As measured, WN (P-6m2) has a volume of 10.23 Å³/atom (diffraction). Within PET-OMat-S (machine-learned potential), tungsten mononitride (WN) [#194] is found to have a volume per atom of 10 Å³/atom.
Ti2MoWFe8 [#156] was studied in PET-OMat-S (machine-learned potential), where its volume per atom equals 12 Å³/atom.
GaInSb2 [#8] was studied in DFT (PBEsol), where its volume per atom equals 25 Å³/atom.
Within SevenNet-l3i5 (machine-learned potential), CuBi2 [#140] is found to have a volume per atom of 24 Å³/atom.